Formula, Space group, experiment, Functional, Bulk elastic modulus [GPa]
NbVSnC, P-3m1, -, r²SCAN, 155
KCdAs, P4/nmm, -, r2SCAN+rVV10, 33
orthorhombic BaV10O15, "Cmce, #64", -, r2SCAN+U, 175
P2O5, Fdd2, P2O5 (amorphous): bulk modulus = 24.8 GPa (293 K), r²SCAN, 43
cubic SnF3, "Fm-3m, #225", -, r²SCAN, 55
orthorhombic NbFeSi, "Pnma, #62", -, r²SCAN, 183
H5As3O10, P-1, -, r2SCAN+rVV10, 32
double perovskite Ca2NiWO6, -, -, r2SCAN+U, 160
monoclinic AlP3O9, "Cc, #9", -, r2SCAN+rVV10, 79
(N2H6)(AsF3)F2, Pnn2, -, r²SCAN, 21
CsPOS2, Pnna, -, r2SCAN+rVV10, 19
KCaCuMg2V3O12, C2/c, -, r2SCAN+U, 94
rhombohedral Cu2TcI6, "R-3, #148", -, r²SCAN, 11
monoclinic CuGa3P2Se2, "C2, #5", -, r²SCAN, 76
triclinic Ba2Cu2NbF12, "P-1, #2", -, r2SCAN+U, 50
spinel MnCr2S4, "Fd-3m, #227", -, r²SCAN, 88
hexagonal Al4SiC4, -, "bulk modulus = 182 GPa (powder, 295 K, energy-dispersive synchrotron X-ray diffraction to 6 GPa)", r²SCAN, 180
Li2CuSb, F-43m, -, r2SCAN+rVV10, 59
TiNb2C2, C2/c, -, r²SCAN, 211
Heusler Co2HfAl, -, -, r²SCAN, 162
rhombohedral La2Zn2Cl, "R-3m, #166", -, r²SCAN, 52
Mg6MnO8, Fm-3m, -, r²SCAN, 152
tetragonal Cr3GeN, "P-42_1m, #113", -, r²SCAN, 126
triclinic LaNiO2(O2), "P-1, #2", -, r²SCAN, 105